DFT results

SevenNet-l3i5 (machine-learned potential) gives In₂Ge₂O₅ (space group P3̄m1, No. 164) (remark: doubtful: it includes the strain energy of another functional's geometry) a formation energy of -1.0 eV per atom.
DFT-LDA gives rutile germanium(IV) oxide (space group P4₂/mnm, No. 136) (+1.6% uniaxial strain along [100]) a mean electronic relative permittivity of 4.454 and a long-wavelength refractive index (mean over directions) of 2.110. As measured, unstrained GeO2 (P42/mnm) has an electronic permittivity of 4.1 (in the basal plane). As measured, unstrained GeO2 (tetragonal, rutile, P42/mnm) has a refractive index of 2.05.
MS2 gives the potassium gallium copper arsenide KGaCuAs₂ (space group P4̄m2, No. 115) (remark: doubtful) a density of states within about 0.2 eV of the Fermi level of 0.188 states/eV per atom.
DFT (PBEsol) predicts that the Au-Ag-In compound Au₅Ag₆In₃ (space group P3m1, No. 156) (-0.75% biaxial strain in the (0001) plane) has a lattice constant a of 2.968 Å, a lattice constant c of 32.80 Å, a density of 13.11 g/cm³, a mean distance to the nearest neighbour of 2.883 Å, a shortest distance from Ag to its first shell of neighbours of 2.843 Å and a longest distance from Ag to its first shell of neighbours of 2.979 Å.
DFT (PBE) gives Cu2PbZrTe4 (space group Pm) (remark: doubtful: it includes the strain energy of another functional's geometry) a formation energy of -0.4 eV per atom.
r2SCAN meta-GGA gives In₆GaSbAs₆ (space group R3m, No. 160) (at 0.5 GPa) a change in volume of -0.865 %.
DFT (PBEsol) gives the Ir-Ni compound IrNi (space group P4/mmm, No. 123) (on the lattice of CoNi) a magnetic moment of 0.0 μB per atom.
HSE06@PBE predicts that NaInI2O6 (space group Pc) (+0.75% biaxial strain in the (001) plane) has a computed band gap of 1.8 eV.